{"compound": "CoAlSi", "space_group": "Pnma", "method": "r²SCAN", "largest atomic magnetic moment [μB]": 0.27, "net magnetization [T]": 0.07, "abs((N_↑ − N_↓)/(N_↑ + N_↓)) at EF [%]": 50, "energy by which FM order is favored over the best competing order [meV per magnetic atom]": 10}
{"compound": "TmMg3", "space_group": "P63/mmc", "system": "no spin", "method": "r²SCAN", "V/N [Å^3/atom]": 24}
{"compound": "Rb2CuFeS4", "space_group": "Fddd", "method": "r²SCAN", "E_f [eV per atom]": -0.8}
{"compound": "Sr4Fe2Al2O11", "space_group": "Cmmm", "method": "r2SCAN+U", "net magnetic moment μ [μ_B/atom]": 0.0}
{"compound": "ThPSe", "space_group": "P21/c", "method": "r2SCAN+rVV10", "density ρ [g/cm^3]": 7.98, "energy above the convex hull of competing phases [meV per atom]": -44, "cohesive energy (E_coh) [eV per atom]": 5.90, "total density of states (TDOS) at EF [per eV per atom]": 0.11}
{"compound": "LuTiBi", "space_group": "I4/mmm", "method": "r²SCAN", "largest atomic magnetic moment [μB]": 1.51, "net magnetization [T]": 0.00, "abs((N_↑ − N_↓)/(N_↑ + N_↓)) at EF [%]": 0.0, "energy by which FM order is favored over the best competing order [meV per magnetic atom]": -60}
{"compound": "KMgSb", "space_group": "P4/nmm", "method": "r²SCAN", "density ρ [g/cm^3]": 3.21, "cohesive energy (E_coh) [eV per atom]": 2.45}
{"compound": "antimony trioxide (Sb2O3)", "space_group": "P21", "system": "no spin", "measured": "Sb4O6 (solid I): formation enthalpy -1417.1 kJ/mol (298 K)", "method": "r2SCAN+rVV10", "E_f [eV per atom]": -1.4}
{"compound": "ScFeRh2", "space_group": "P4/mmm", "method": "PBE", "V/N [Å^3/atom]": 15}
{"compound": "chalcopyrite zinc tin phosphide", "measured": "band gap 1.66 eV", "method": "r2SCANh", "calculated band gap [eV]": 1.8}
{"compound": "KBaP", "space_group": "F-43m", "method": "r2SCAN+rVV10", "net magnetic moment μ [μ_B/atom]": 0.0}
{"compound": "A15 V3Ge", "space_group": "Pm-3n", "measured": "volume 13.65 Å³/atom (diffraction)", "method": "PBE", "V/N [Å^3/atom]": 14}